At the r²SCAN+D3(BJ)+SOC level, Sr7Ba2(10-10) surface [P-3m1] (11.6 Å film) shows a density of states within about 0.2 eV of the Fermi level of 1.668 states/eV per atom. According to PBEsol, Ga2Zn2N2SO [Pm] has a bulk modulus of 133 GPa. At the r²SCAN+rVV10 level, an Ag dopant on a Zr site (Ag_Zr) in CdI2-type ZrTe2 (1 in 9) shows a density of states within about 0.4 eV of the Fermi level of 0.363 states/eV per atom. At the PBEsol level, perovskite CuSeO3 [Pnma] shows a largest spin moment on one atom of 0.583 μB. As measured, CuSeO3 (monoclinic, P21/c) has an ordered moment of 0.73 μB (for Cu, 1.5 K, neutron diffraction). According to WC, a Ni dopant on an Au site (Ni_Au) (8-fold site) in Ag2Au9Sr3 [C2/m] (1 in 18) (remark: doubtful: it includes the strain energy of another functional's geometry) has a substitution energy of 0.80 eV. According to r²SCAN, alpha-Bi2Rh(010) surface (13.6 Å film) has a surface energy of 0.79 J/m2. According to LDA, a neutral Ti vacancy in TiMoAl6 [P4/mmm] (32-atom cell) has a density of states within about 0.4 eV of the Fermi level of 0.439 states/eV per atom. At the SevenNet-0 (machine-learned potential) level, the (11-20) surface of Sc3HfPd4 [R-3m] (11.6 Å film) shows a surface energy of 1.00 J/m2.